{"compound": "Sc2Y2GaSb5 (scandium yttrium gallium antimonide)", "space_group": "R-3m, #166", "method": "r2SCAN+SOC", "density of states N(E) averaged over approximately E_F ± 0.2 eV [states/eV per atom]": 0.452}
{"compound": "Ta-Ti-W compound Ta3Ti2W3", "space_group": "Immm, #71", "method": "OFR2", "density of states N(E) averaged over approximately E_F ± 0.2 eV [states/eV per atom]": 1.057}
{"compound": "Mn-Fe-Pt-Ni compound MnFe2PtNi4", "space_group": "P4/mmm, #123", "method": "WC", "density of states N(E) averaged over approximately E_F ± 0.2 eV [states/eV per atom]": 0.898, "spin polarisation near the Fermi level [%]": -16.68, "largest local magnetic moment (spin contribution) [μ_B]": 2.978}
{"compound": "Fe-Co-Mn compound Fe4CoMn4", "space_group": "I4/mmm, #139", "method": "GGA-PBEsol", "density of states N(E) averaged over approximately E_F ± 0.2 eV [states/eV per atom]": 1.699}
{"compound": "CsCl-type AlFe", "system": "(111) biaxial strain, ε = -0.8%", "measured": "unstrained AlFe (Pm-3m): ordered moment = 0 μB (for Fe)", "method": "HSE", "remark": "doubtful: the run may have ended in a false, metastable or unconverged electronic or spin state", "density of states N(E) averaged over approximately E_F ± 0.2 eV [states/eV per atom]": 0.443, "spin polarisation near the Fermi level [%]": 14.60, "largest local magnetic moment (spin contribution) [μ_B]": 1.684}
{"compound": "Ru-Ni-Cu-Al compound Ru2NiCu2Al5", "space_group": "Cm, #8", "method": "optB86b-vdW", "density of states N(E) averaged over approximately E_F ± 0.2 eV [states/eV per atom]": 0.427}
{"compound": "Ir3B2", "space_group": "Imma", "method": "r²SCAN", "density of states N(E) averaged over approximately E_F ± 0.2 eV [states/eV per atom]": 0.329}
{"compound": "W-Mo compound W3Mo4", "space_group": "Fmm2, #42", "system": "-0.8% uniaxial deformation along [001]", "method": "r²SCAN", "density of states N(E) averaged over approximately E_F ± 0.2 eV [states/eV per atom]": 0.517, "energy difference ΔE with respect to the unstrained lattice [meV atom⁻¹]": 1.113, "uniaxial tensile stress (negative in compression) [GPa]": -2.810}